Simulation summary

According to HSE06 hybrid DFT, copper(II) metavanadate [P-1] (uniaxial strain ∥ [001]: +1%) has an a-axis length of 3.588 Å, a lattice parameter b of 5.062 Å, a unit-cell edge length c of 6.863 Å, a theoretical density of 3.648 g/cm³, a ⟨d$_{NN}$⟩ of 1.718 Å and a smallest first-neighbour distance of oxygen of 1.628 Å. In experiments on CuV2O6 (P-1), a = 3.543 Å (diffraction, on the paper's own axes).

According to r2SCAN+rVV10, SnGe3O6 [R3] has an a-axis length of 5.042 Å, a unit-cell edge length c of 19.30 Å, a theoretical density of 5.070 g/cm³ and a ⟨d$_{NN}$⟩ of 1.936 Å.

At the r2SCAN meta-GGA level, CoPtNi$_3$Al$_3$ [Amm2] ((010)-plane biaxial strain: +0.5%) shows an a-axis length of 2.798 Å, a lattice parameter b of 8.200 Å, a unit-cell edge length c of 8.399 Å, a theoretical density of 8.805 g/cm³, a ⟨d$_{NN}$⟩ of 2.461 Å and a smallest first-neighbour distance of aluminum of 2.418 Å.

At the r2SCAN meta-GGA level, Sr$_3$Sb$_2$O$_8$ [R-3m] ((0001)-plane biaxial strain: +1%) shows an a-axis length of 5.993 Å, a unit-cell edge length c of 20.15 Å, a theoretical density of 5.043 g/cm³, a ⟨d$_{NN}$⟩ of 2.009 Å, a smallest first-neighbour distance of antimony of 1.865 Å and a longest Sb–X distance (X = first-shell neighbor) of 1.886 Å.

According to r2SCAN meta-GGA, orthorhombic MoPO4 [Cmcm] (at p = 15 GPa) (remark: not the ground state) has an a-axis length of 5.210 Å, a lattice parameter b of 7.293 Å, a unit-cell edge length c of 6.549 Å, a theoretical density of 5.096 g/cm³ and a ⟨d$_{NN}$⟩ of 1.610 Å.

According to r2SCAN meta-GGA, Ga$_2$AlAs$_3$ [I-4m2] has an a-axis length of 4.012 Å, a unit-cell edge length c of 16.99 Å, a theoretical density of 4.750 g/cm³, a ⟨d$_{NN}$⟩ of 2.454 Å, a smallest first-neighbour distance of aluminum of 2.453 Å and a longest Al–X distance (X = first-shell neighbor) of 2.453 Å.

At the r2SCAN meta-GGA level, Sc$_2$Ti$_3$N$_4$ [P-3m1] ((0001)-plane biaxial strain: +1%) shows an a-axis length of 3.101 Å, a unit-cell edge length c of 12.38 Å, a theoretical density of 4.662 g/cm³, a ⟨d$_{NN}$⟩ of 2.150 Å, a smallest first-neighbour distance of titanium of 2.110 Å and a longest Ti–X distance (X = first-shell neighbor) of 2.144 Å.

According to HSE06 hybrid DFT, Ga3Al4P6As [R3m] (+2.4% biaxial strain in the (0001) plane) has an a-axis length of 3.973 Å, a unit-cell edge length c of 65.89 Å, a theoretical density of 3.196 g/cm³, a ⟨d$_{NN}$⟩ of 2.378 Å, a smallest first-neighbour distance of arsenic of 2.442 Å and a longest As–X distance (X = first-shell neighbor) of 2.454 Å.

At the r2SCAN meta-GGA level, low-temperature monoclinic barium bismuth oxide [P2$_1$/c] ((001)-plane biaxial strain: +1%) shows an a-axis length of 6.264 Å, a lattice parameter b of 6.224 Å, a unit-cell edge length c of 10.65 Å, a theoretical density of 7.778 g/cm³, a ⟨d$_{NN}$⟩ of 2.269 Å and a smallest first-neighbour distance of bismuth of 2.126 Å. Measurements on unstrained BaBiO3 (orthorhombic) find a density of 7.88 g/cm³.

At the r2SCAN meta-GGA level, B2 iron monosilicide ((111)-plane biaxial strain: +1.5%) shows an a-axis length of 2.742 Å, a theoretical density of 6.763 g/cm³, a ⟨d$_{NN}$⟩ of 2.330 Å, a smallest first-neighbour distance of iron of 2.330 Å, a longest Fe–X distance (X = first-shell neighbor) of 2.389 Å and a (111) out-of-plane strain of -1.299 %. As measured, FeSi (Pm-3m) has a = 2.77 Å (film, X-ray diffraction). As measured, unstrained FeSi (P213) has a density of 6.18 g/cm³.

At the r2SCAN meta-GGA level, 21H-carborundum shows an a-axis length of 3.079 Å, a unit-cell edge length c of 52.86 Å, a theoretical density of 3.222 g/cm³, a ⟨d$_{NN}$⟩ of 1.885 Å, a smallest first-neighbour distance of carbon of 1.884 Å and a longest C–X distance (X = first-shell neighbor) of 1.893 Å. As measured, it has a = 3.079, c = 47.85 Å (19H). As measured, SiC (6H, P63mc) has a density of 3.22 g/cm³ (ceramic, hot pressed, 92% 6H with minor other polytypes, minimal porosity).

According to r2SCAN meta-GGA, La$_2$NiSb [Pnma] (uniaxial strain ∥ [001]: +1%) has an a-axis length of 8.252 Å, a lattice parameter b of 4.577 Å, a unit-cell edge length c of 11.86 Å, a theoretical density of 6.797 g/cm³, a ⟨d$_{NN}$⟩ of 2.725 Å and a smallest first-neighbour distance of lanthanum of 2.711 Å. In experiments on La2NiSb (Pnma), a = 8.256, b = 4.522, c = 11.955 Å (powder and single-crystal X-ray diffraction, on the paper's own axes).

At the PBE+U level, MnCo$_3$Ge$_2$O$_8$ [Imma] shows an a-axis length of 6.000 Å, a lattice parameter b of 12.01 Å and a unit-cell edge length c of 8.590 Å.

At the r2SCAN meta-GGA level, Hf5Zn4Al [P4/mmm] shows an a-axis length of 3.241 Å, a unit-cell edge length c of 16.97 Å, a theoretical density of 11.00 g/cm³ and a ⟨d$_{NN}$⟩ of 2.840 Å.

According to GGA-PBEsol, Sc$_4$RhCo$_2$Hg [R-3m] ((0001)-plane biaxial strain: +2.4%) has an a-axis length of 4.640 Å, a unit-cell edge length c of 21.95 Å, a theoretical density of 7.318 g/cm³, a ⟨d$_{NN}$⟩ of 2.639 Å, a smallest first-neighbour distance of mercury of 2.859 Å and a longest Hg–X distance (X = first-shell neighbor) of 3.261 Å.

According to r2SCAN meta-GGA, scandium dioxide [C2/m] has an a-axis length of 6.569 Å, a lattice parameter b of 3.368 Å, a unit-cell edge length c of 5.745 Å, a theoretical density of 4.042 g/cm³, a ⟨d$_{NN}$⟩ of 1.890 Å and a lattice parameter β (conventional cell) of 95.80 deg.